DFT results

With rev-vdW-DF2, we obtain for a nanosheet of r-BN (layer count 2) a theoretical Eg (direct) of 4.514 eV. Experimentally, BN (hexagonal (h-BN), P63/mmc) has a smallest direct gap of 6.45 eV (film, doped, 300 K, photocurrent excitation spectroscopy).
Calculations on InGa2PAs2 (Imm2) with GGA-PBEsol yield a theoretical Eg (direct) of 0.454 eV.
Calculations on a (11-20) slab of LiNbS3 (R3c) (film 12.6 angstroms in thickness) with HSE06@PBE yield a theoretical Eg (direct) of 1.898 eV.
Calculations on a (11-20) slab of K2Be2AsP (P-6m2) (film 7.6 angstroms in thickness) with HSE06@PBE yield a theoretical Eg (direct) of 2.308 eV.
With r²SCAN, we obtain for the (100) surface of CdHgS2 (Pmn21) (8.5 Å film) a theoretical Eg (direct) of 1.709 eV.
With HSE06@PBE, we obtain for a (110) slab of Zn2GeO4 (I-42d) (film 5.0 angstroms in thickness) a theoretical Eg (direct) of 4.147 eV. Measurements on bulk Zn2GeO4 (R-3) find a band gap of 4.68 eV.
With PBEsol+D3(BJ), we obtain for a nanosheet of Sb2Se3 (Pnma) (layer count 2) a theoretical Eg (direct) of 0.880 eV. In the lab, bulk Sb2Se3 (orthorhombic, Pnma) shows a smallest direct gap of 1.17 eV (298 K).
Calculations on ordered W0.5Mo0.5O2 (Cm) with HSE06@PBE yield a theoretical Eg (direct) of 2.145 eV.
With GLLB-SC, we obtain for ordered Ga0.5Al1.5O3 (R-3) a theoretical Eg (direct) of 7.787 eV. Experimentally, Ga0.5Al1.5O3 (alloy, R-3c) has a band gap of 7.88 eV (film, XPS energy-loss onset).
With PBE+D3(BJ), we obtain for KNO3-IV a theoretical Eg (direct) of 2.907 eV.
With HSE06@PBE, we obtain for 3C-SiC a theoretical Eg (direct) of 5.757 eV. Experiment gives SiC (F-43m) a smallest direct gap of 6.0 eV (cubic, 300 K).
With GGA-PBEsol, we obtain for the (010) surface of Zn5S3SeTe (Imm2) (5.9 Å film) a theoretical Eg (direct) of 1.464 eV.
Calculations on a sheet of SnPtS2Se2 (P2/m) (2 layers) with DFT-LDA yield a theoretical Eg (direct) of 1.021 eV.
With GGA-PBEsol, we obtain for a (100) slab of t-ZrO2 (film 5.3 angstroms in thickness) a theoretical Eg (direct) of 2.559 eV. Experimentally, ZrO2 (tetragonal, P42/nmc) has a smallest direct gap of 5.87 eV (film, nanostructure, 5 nm layers in Al2O3 nanolaminate, Al2O3 absorption subtracted, optical transmission and reflection).
Calculations on the (11-20) surface of Na3YCl6 (R-3) (3.5 Å film) with GGA-PBE yield a theoretical Eg (direct) of 4.300 eV.
With HSE06@PBE, we obtain for a (001) slab of SrCaGe (Pnma) (film 9.2 angstroms in thickness) a theoretical Eg (direct) of 0.429 eV.